DFT results

In the lab, CoBr2 (P-3m1) shows a bulk modulus of 24.9 GPa. With r2SCAN0, Reuss's bound, as under hydrostatic pressure, we obtain for cobaltous bromide (CoBr2) [P-3m1, #164] an incompressibility of 10 GPa.
In the lab, Mg2Ge (Fm-3m) shows a bulk modulus of 54.6 GPa (single crystal, from measured single-crystal elastic constants). Calculations on antifluorite dimagnesium germanide with r2SCAN+rVV10 yield an incompressibility of 57 GPa.
Measurements on CaB6 (Pm-3m) find a bulk modulus of 170 GPa (powder, synchrotron XRD in a diamond anvil cell at room temperature). Calculations on CaB6 [Pm-3m] with HSE06 hybrid DFT yield an incompressibility of 156 GPa.
With r2SCAN0, we obtain for triiron silicide (Fe3Si) [Fm-3m, #225] an incompressibility of 139 GPa.
When Rh (Fm-3m) is measured, the bulk modulus is 280.1 GPa (fcc). With r2SCAN+D3, we obtain for elemental rhodium (Rh) an incompressibility of 295 GPa.
In experiments on YB6 (Pm-3m), the bulk modulus is 165.9 GPa (cubic CaB6-type, 300 K, synchrotron X-ray diffraction in diamond anvil cell). Calculations on yttrium hexaboride (YB6) [Pm-3m, #221] with revTPSS yield an incompressibility of 177 GPa.
Experiment gives PbS (Fm-3m) a bulk modulus of 58.6 GPa (galena, 298 K, adiabatic, from single-crystal constants). Calculations on galena (lead monosulfide) [Fm-3m, #225] with DFT (PBE) yield an incompressibility of 53 GPa.
When Al (Fm-3m) is measured, the bulk modulus is 72.2 GPa (isothermal). Calculations on aluminium (Al) with r2SCAN, Reuss's bound at 300 K yield an incompressibility of 86 GPa.